Computed values

* trigonal Te₂Se (P-3m1): mTASK theoretical bandgap 0.00 eV
* Hf2Pt3Cu3 (Pmmm): r2SCAN atomic volume 15.2 A^3/atom
* hexagonal Au₅Cd (P-62m): SevenNet-l3i5 (machine-learned potential) Voigt–Reuss–Hill shear modulus 11.60 GPa, Hill-averaged Young's modulus 33.71 GPa, c11 153.1 GPa, c12 122.6 GPa, c13 109.8 GPa, c33 114.4 GPa
* GeIBr2 (C2/m), at 2 GPa: HSE06+D3 theoretical bandgap 3.05 eV
* C4H10Se (P1), +1.5% biaxial strain in the (010) plane: DD-r²SCANH theoretical bandgap 6.61 eV
* tetragonal GaAl₄As₂Sb₃ (I-4m2), under biaxial strain of -0.5% in the (001) plane: r2SCAN (remark: doubtful) electron band mass 0.20 mₑ
* orthorhombic Ti₆NbAl₅ (Cmmm): HSE06 heat of formation -0.37 eV per atom
* orthorhombic TiSn₃O₈ (Immm), under biaxial strain of +1% in the (001) plane: HSE06 length of lattice vector a 6.339 Å, lattice constant b 6.727 Å, cell length c 6.649 Å, mass density 6.232 g/cm^3, average nearest-neighbor distance ⟨d_NN⟩ 2.013 Å, shortest bond length from Ti to its first coordination sphere 1.970 Å
* LiGaSTe (Cc): HSE06 theoretical E_g (direct) 3.037 eV, Voigt–Reuss–Hill shear modulus 18.92 GPa, Hill-averaged Young's modulus 48.52 GPa, Hill-averaged Poisson ratio 0.282, polycrystalline longitudinal sound velocity 3.958 km s⁻¹, v_t (polycrystal) 2.179 km s⁻¹
* rhombohedral KFeO₃ (R-3): r2SCAN electron band mass 5.02 mₑ
* rhombohedral Pd₃Pt₂Fe₃ (R-3m): PBEsol (remark: not the ground state) atomic volume 13.9 A^3/atom
* tetragonal HgInGa₄Se₈ (P-42m), under biaxial strain of -0.5% in the (001) plane: r2SCAN atomic volume 26.6 A^3/atom
* tetragonal Cr₃Al₄ (I4/mmm): PBEsol atomic volume 13.2 A^3/atom
* monoclinic SrMg₃PbN₄ (Cm), +3% uniaxial strain parallel to [001]: PBEsol theoretical E_g (direct) 0.451 eV
* monoclinic HgN₄H₈Cl₂ (C2/m): PET-OMat-S+D3(BJ) (machine-learned potential) frequency of the lowest Γ-point optical mode (negative values denote imaginary frequencies) 28.15 1/cm
* trigonal Sn₃Sb₂Se₆ (P-31m), strained +0.75% in shear between [11-20] and [0001]: r2SCAN average nearest-neighbor distance ⟨d_NN⟩ 2.924 Å, shortest bond length from Sb to its first coordination sphere 2.895 Å, maximum distance from Sb to its first-shell neighbors 2.904 Å
* wurtzite InN (P63mc), +1.5% biaxial strain in the (0001) plane: PET-OMat-S (machine-learned potential) frequency of the lowest Γ-point optical mode (negative values denote imaginary frequencies) 90.64 1/cm
* 3C-SiC (F-43m), +2% biaxial strain in the (111) plane, other dimensions held: PBE0 theoretical bandgap 2.96 eV; vs experiment: unstrained SiC (3C, zincblende, F-43m): band gap 2.4 eV (298 K)
* tetragonal Ba₂SrFeS₆ (I4/m): r2SCAN total magnetic moment per atom 0.40 Bohr magnetons per atom
* AgGaTe2 (I4/mcm): PET-MAD-S 1.6 (machine-learned potential) atomic volume 26.5 A^3/atom; vs experiment: AgGaTe2 (I-42d): volume 29.51 Å³/atom (diffraction)
* MnPt9Au2 (P4/mmm), +1.5% biaxial strain in the (100) plane, other dimensions held: PBEsol electronic density of states near the Fermi level (within about 0.4 eV) 1.008 states/eV per atom, spin polarisation near the Fermi level 7.15 %, largest local magnetic moment (spin contribution) 3.724 μ_B, direction-averaged in-plane stress σ_ip (positive for tension) 7.374 GPa
* tetragonal K₂GeBr₆ (I4/m), same cell size and shape as K₂GeCl₆: SevenNet-l3i5 (machine-learned potential) bulk modulus B_0 30 GPa
* orthorhombic HfGeSeTe₃ (Cmc2₁): revPBE0 theoretical E_g (direct) 1.738 eV
* tetragonal CaPdBN (P4/nmm), under biaxial strain of +2% in the (110) plane: r2SCAN atomic volume 13.9 A^3/atom